formula, space group, system, experimental value, functional, remark, result
Ir2BeSi, P21, -, -, DFT (r2SCAN), -, incompressibility 244 GPa
tetragonal Sn2GeO6, "P42/mnm, #136", -, -, DFT (r2SCAN), -, volumetric mass density 6.72 g/cm^3; decomposition energy ΔEd (compound minus competing phases) 28 meV atom⁻¹; E_coh per atom 4.83 eV atom⁻¹
monoclinic YO(NO3), "C2/m, #12", (001) face, -, "HSE06, as a correction to r²SCAN+rVV10", the crystal distorts in a learned potential, ionization energy I from DFT-HSE06 9.60 eV; electron affinity χ of the lowest-energy surface calculated with HSE06 4.37 eV
hexagonal Ti4Ag4SiC2, "P63/mmc, #194", non-spin-polarized, -, DFT (r2SCAN), -, volume 14.6 Å^3/atom
orthorhombic HfS2, "Ibam, #72", -, -, r²SCAN+rVV10, -, formation energy from the elements -1.36 eV atom⁻¹
triclinic Ag8C31N24S, "P1, #1", -, -, r²SCAN+D4, -, volumetric mass density 2.74 g/cm^3; decomposition energy ΔEd (compound minus competing phases) 536 meV atom⁻¹
LiSi4Te, P-3m1, -, -, r²SCAN+rVV10, without spin-orbit coupling, theoretical band gap Eg 0.00 eV
RbGaSi2S6, P1, Zn on Ga's site, -, "r²SCAN, against HSE06's band edges", -, defect donor level below the conduction band edge 3.37 eV; acceptor level above the VBM 0.98 eV; deepest defect level measured from the nearest band edge 0.98 eV; photon energy ħω_max at the maximum of the defect emission band 2.88 eV; classical energy barrier to non-radiative capture at the defect 3.65 eV
orthorhombic Ag2S, "P212121, #19", -, Ag2S (P21/c): volume 18.90 Å³/atom (diffraction), DFT (r2SCAN), -, volume 18.3 Å^3/atom
monoclinic Pm2Zr2O7, "P21, #4", (001) face, -, DFT (r2SCAN), -, surface formation energy 1.53 J/m^2
tetragonal Hf4Nb8TlSi12Sb8Te4, "I4/mmm, #139", -, -, r²SCAN+rVV10, the magnetic order is undecided, net spin moment 0.01 μB/atom
Tl2Ca11Co3(SeO3)16, C2, -, -, r²SCAN+U, the magnetic order is undecided, net spin moment 0.11 μB/atom
orthorhombic SiTe2, "Ibam, #72", -, -, r²SCAN+rVV10, -, formation energy from the elements -0.05 eV atom⁻¹
rhombohedral TlZn7Be6PS13, "R3, #146", -, -, r²SCANh, -, net spin moment 0.00 μB/atom
tetragonal SiC, "P42/mnm, #136", -, "SiC (3C, F-43m): smallest direct gap 6.0 eV (298 K)", DFT (r2SCAN), -, "theoretical smallest direct band-gap energy Eg,dir 3.30 eV"
tetragonal In2P3N7, "P-421m, #113", (101) face, -, DFT (r2SCAN), -, ionisation energy 5.88 eV